Calculated properties

compound, symmetry, functional, volume [Å³/atom], experiment
YbRhO3, "Cmcm, orthorhombic", DFT (r2SCAN), 11, -
Li3RaSb2, "C2/m, monoclinic", r²SCAN+rVV10, 27, -
CaCuSn2, "Immm, orthorhombic", DFT (r2SCAN), 24, -
TlGdSe4, "P4/nbm, tetragonal", r²SCAN+rVV10, 27, -
TlSe-type TlInS2, I4/mcm, r²SCAN+rVV10, 25, TlInS2 (P63/mmc): volume = 23.43 Å³/atom (diffraction)
Ni4Pd5Cu, P4/mmm, DFT (r2SCAN), 13, -
C11H20N2O, "P21, monoclinic", r²SCAN+rVV10, 8, -
LiYBr4, "P2/m, monoclinic", r²SCAN+rVV10, 29, -
CuPtTe4, P2/m, r²SCAN+rVV10, 24, -
WCo10B3, Fm-3m, DFT (r2SCAN), 10, -
VF4, Pbam, r²SCAN+U+rVV10, 12, VF4 (P21/c): volume = 12.83 Å³/atom (diffraction)
TaPt3, "Pmmn, orthorhombic", DFT (r2SCAN), 16, volume = 15.39 Å³/atom (diffraction)
YAu7Al5, Imm2, DFT (r2SCAN), 17, -
Hf4IrPd, "P4/mcc, tetragonal", DFT (r2SCAN), 20, -
LaInBi3, "P21/m, monoclinic", r²SCAN+rVV10, 32, -
Heusler Co2HfGa, -, DFT (r2SCAN), 14, -